In experiments on MnO (Fm-3m), the volume is 10.99 Å³/atom (diffraction). Within r2SCAN+U, hexagonal manganese(II) oxide (space group P6_3/mmc, No. 194) is found to have an average volume per atom of 11.0 A^3/atom.
orthorhombic LiBC2O6 (space group C222_1, No. 20) was studied in DFT (r2SCAN), where its average volume per atom equals 10.6 A^3/atom.